DFT results

Cu2CdIn2Se5 (Cm, No. 8), ε_biax = +0.8% in the (001) plane
functional: PBE0
calculated band gap: 1.24 eV

cubic Mg2Ge, uniaxial strain ∥ [001]: +2%
functional: MN12-SX
calculated band gap: 0.65 eV
experiment: unstrained Mg2Ge (Fm-3m): band gap = 0.57 eV (optical indirect gap)

K2TlInSb2 (Cm, No. 8)
functional: HSE
calculated band gap: 0.32 eV

Hf2NbVN4 (P-1, No. 2), ordered, space group P-1, 80% unlike pairs
functional: HSE
calculated band gap: 0.00 eV

Rb4Mg2SnSi (Amm2, No. 38), using the Cs4Mg2SnSi cell parameters
functional: evGW@r2SCAN
calculated band gap: 0.43 eV

Ba3ZnAs2O (P4/mmm)
functional: WC
calculated band gap: 0.28 eV

ZnGaSbS (R3m)
functional: rSCAN
calculated band gap: 0.21 eV

LaY2B6 (R-3m, No. 166), (0001)-plane biaxial strain: +3%, cell clamped out of plane
functional: mBEEF
calculated band gap: 0.00 eV

WZ InP, ε_biax = -1.6% in the (10-10) plane
functional: r²SCAN
calculated band gap: 1.19 eV
experiment: InP (P63mc): band gap = 1.42 eV (nanostructure, 300 K, photoluminescence)

Mo2Ru3 (I4/mmm, No. 139)
functional: r²SCAN
calculated band gap: 0.00 eV

GaAl4BP6 (Cm, No. 8)
functional: GW (G0W0@PBEsol)
calculated band gap: 1.80 eV

UCd2O5 (C2/c, No. 15), ε_biax = +3% in the (001) plane
functional: r2SCAN+D3(BJ)
calculated band gap: 2.20 eV

Sn3Ti2SSe9 (P3m1, No. 156)
functional: HSE
calculated band gap: 0.61 eV

Hf5TaAg2 (P-4m2, No. 115), uniaxial strain ∥ [001]: -2.4%
functional: HSE
calculated band gap: 0.00 eV

Sr3MoO6 (C2/m, No. 12), uniaxial strain ∥ [010]: -0.75%
functional: evGW0@r2SCAN
calculated band gap: 4.22 eV

HgCN2 (P21/c, No. 14)
functional: GLLB-SC
calculated band gap: 3.13 eV